## BePbSSe in R3m
DFT-LDA results
calculated E_gap: 0.75 eV

## Na2CsNbO4 in I-42m, -1% biaxial strain in the (001) plane
DFT-LDA results
calculated E_gap: 3.95 eV

## PdNiF6 in R-3, +1.5% shear strain between [0001] and [11-20]
r²SCAN results
calculated E_gap: 1.42 eV

## orthorhombic cesium barium bromide CsBaBr₃ in Pnma, #62
HSE results
calculated E_gap: 5.52 eV

## marcasite-type FeSe2 in Pnnm
PBEsol+DMFT results
calculated E_gap: 0.36 eV
lab value: band gap = 1.0 eV (orthorhombic)

## orthorhombic ordered Al₀.₂₅Sc₀.₂₅In₀.₅N in Cmmm, #65
revPBE0 results
calculated E_gap: 2.85 eV

## rhombohedral SnCd₄Se₂Te₃ in R3m, #160
HISS results
calculated E_gap: 0.00 eV

## ZnGe in Cmc21
HSE results
calculated E_gap: 0.00 eV

## monoclinic ordered In₀.₅Ga₀.₅S in P2₁/m, #11, under biaxial strain of +0.8% in the (010) plane
DFT-LDA results
calculated E_gap: 0.55 eV

## monoclinic HgPb₂O₂Cl₂ in C2/m, #12
HSE results
calculated E_gap: 3.38 eV

## orthorhombic scandium hafnium boride ScHfB₄ in Immm, #71
HSE results
calculated E_gap: 0.00 eV

## MgCd5Te6 in C222
RS-DDH results
calculated E_gap: 1.82 eV

## monoclinic ordered Ga₀.₂₅Al₀.₇₅N in C2/m, #12, under biaxial strain of -1.5% in the (001) plane
MGGAC results
calculated E_gap: 4.49 eV
lab value: Ga0.25Al0.75N (alloy, wurtzite, P63mc): band gap = 5.25 eV (film, 300 K, deep-UV photoluminescence)

## hexagonal titanium cobalt germanide TiCoGe in P-62m, #189, under biaxial strain of +3.6% in the (0001) plane
BEEF-vdW results
calculated E_gap: 0.00 eV

## monoclinic indium gallium aluminum nitride InGa₃Al₂N₆ in Cm, #8
optB86b-vdW results
calculated E_gap: 1.63 eV

## orthorhombic sodium platinum sulfide Na₂PtS₂ in Immm, #71
DFT-LDA results
calculated E_gap: 0.53 eV

## rhombohedral CaB₂SiO₆ in R-3, #148, under biaxial strain of +2% in the (11-20) plane
r²SCAN results
calculated E_gap: 6.67 eV

## Ti4ZnCoN2 in Amm2, -1.2% biaxial strain in the (010) plane
HSE results
calculated E_gap: 0.00 eV

## rhombohedral TaBiBa₂O₆, 10 GPa
HSE results
calculated E_gap: 3.39 eV
lab value: TaBiBa2O6 (R-3): band gap = 3.2 eV (film, 40 nm, optical absorption)

## orthorhombic platinum cobalt nickel germanide PtCo₂NiGe₂ in Pmm2, #25
HSE results
remark: doubtful: the cell isn't fully relaxed
calculated E_gap: 0.00 eV

## ScPdAs in F-43m
M06-HF results
calculated E_gap: 4.42 eV

## monoclinic ordered Sc₀.₅In₀.₂₅Al₀.₂₅N in Pm, #6
HSE results
calculated E_gap: 2.98 eV

## rhombohedral ordered In₀.₄Ga₀.₂Al₀.₄N in R3m, #160
HSE results
calculated E_gap: 1.94 eV

## orthorhombic LaScO3 in Pnma
GW (G₀W₀@HSE06) results
calculated E_gap: 6.87 eV
lab value: band gap = 6.0 eV (onset of optical conductivity)